First-principles data

We ran r²SCAN on beta1-NdMg3 and found that its bulk modulus K is 41 GPa.
We ran r2SCAN+rVV10 on a (112) slab of LiAg2SbS4 [I-4] and found that its surface energy is 0.5 J/m2.
When Ni2Cu49Ge6 [R-3] is calculated with r²SCAN, the heat of formation is 0.0 eV per atom.
We ran r²SCAN on the (001) surface of CsNa3Li12Ge4O16 [I4/m] and found that its ionization potential is 5.2 eV.
We ran r²SCAN on cotunnite strontium fluoride and found that its net spin moment is 0.0 Bohr magnetons per atom.
We ran DD-r2SCANH with spin-orbit coupling on LiCuTe [F-43m] and found that its minimum direct energy gap less the fundamental gap with the dielectric-dependent hybrid DD-r²SCANH is 0.00 eV.
When LiMgInTe3 [P1] is calculated with the study of doping limits (r2SCAN, against HSE06's band edges), the p-type pinning level E_pin − E_VBM is 0.85 eV, the n-type Fermi-level limit below E_C is 0.93 eV and the lesser of the p-type doping limit above E_V and the n-type doping limit below E_C is 0.85 eV.
When Zr12SnTa2W2O36 [C2] is calculated with r²SCAN, the net spin moment is 0.0 Bohr magnetons per atom.
When Ni18SiSb17 [P-62m] is calculated with r²SCAN, the decomposition energy ΔE_d (compound minus competing phases) is 23 meV atom⁻¹.
We ran r²SCAN on a (021) slab of Ca24Mg7PdO32 [C2/m] and found that its surface energy is 1.4 J/m2.
We ran HSE06 on Ra2GeO4 [C2/m] and found that its computed band gap E_g is 4.9 eV.
When Sc16Hf15WN32 [R-3m] is calculated with r²SCAN, the bulk modulus K is 246 GPa.
When tantalum diselenide (TaSe2) [P-62c] is calculated with r2SCAN+rVV10, the sliding energy barrier is 0.25 meV/Å² and the interlayer sliding barrier (at the harder gap if there are two) is 0.25 meV/Å².
We ran r2SCAN+rVV10 on TlCu2PSe3 [P213] and found that its bulk modulus K is 26 GPa.
When Li3MgCd2Te3Br3 [Pmn21] is calculated with r²SCAN, the net spin moment is 0.0 Bohr magnetons per atom.
Measurements on LaInO3 (Pnma) find a volume of 13.97 Å³/atom (295 K, diffraction). We ran HSE06 on lanthanum indate (LaInO3) [R-3] and found that its average volume per atom is 16 Å^3/atom.
We ran r²SCAN on a (111) slab of half-Heusler NbCoSb and found that its surface energy is 1.2 J/m2.
We ran HSE06 on Rb2LiGdH6 [Fm-3m] and found that its computed band gap E_g is 3.4 eV.
When CoSn2Ge [Cmce] is calculated with r²SCAN, the computed band gap E_g is 0.0 eV.
When KMgP [P4/nmm] is calculated with HSE06, the computed minimum vertical gap between the valence and conduction bands is 2.54 eV.
In experiments on K2Hg3S4 (phase not stated), the density is 5.68 g/cm³ (orthorhombic, X-ray density). When K2Hg3S4 [Pbcn] is calculated with r2SCAN+rVV10, the volumetric mass density is 5.72 g/cm³, the decomposition energy ΔE_d (compound minus competing phases) is -26 meV atom⁻¹ and the cohesive energy E_c is 2.52 eV per atom.
We ran r2SCAN+rVV10 on a (001) slab of K2CuNbSe4 [Fddd] and found that its ionization potential is 4.5 eV.
When a (001) slab of Nb24As17S10 [Cm] is calculated with RPBE (remark: on (001), next to As and S), the RPBE energy barrier for dissociative chemisorption of H2(g) is 1.59 eV, the DFT-RPBE transition state energy for dissociative chemisorption of H2 is 1.59 eV and the final-state energy E_FS for H2 dissociation (adjacent fragments, RPBE) is 0.88 eV.
We ran PBEsol on a (112) slab of CsAg7Bi8F32 [I4/mmm] and found that its surface energy is 0.3 J/m2.
When TiVB3 [Cmcm] is calculated with PBEsol, the net spin moment is 0.0 Bohr magnetons per atom.
We ran r²SCAN on a (11-20) slab of AlTa4S8 [R3m] and found that its r2SCAN-calculated energy of nondissociative adsorption of CH4 is -0.45 eV.
When Pb12Ti11TcO35F [Fmm2] is calculated with r²SCAN, the shear modulus is 45 GPa and the elastic modulus is 113 GPa.
We ran r2SCAN+rVV10 on K4O(SO4) [Cmc21] and found that its bulk modulus K is 28 GPa.
We ran r²SCAN on LiY3Sc4Si3Te [P4/nmm] and found that its shear modulus is 43 GPa and its elastic modulus is 104 GPa.
When MgGa2O4 [Imma] (element: O) is calculated with r2SCAN, initial state alone, the mean O 1s core-electron binding energy (CEBE) neglecting final-state effects is 526.40 eV and the span of 1s core-level energies over all oxygen sites without final-state effects is 1.15 eV.
When N on O's site in Tl2Ta4O11 [C2/c] is calculated with r2SCAN, against HSE06's band edges, the defect donor level below the conduction band edge is 2.54 eV.
When TaMo5HTe6Se2 [P31] is calculated with r²SCAN, the average volume per atom is 24 Å^3/atom.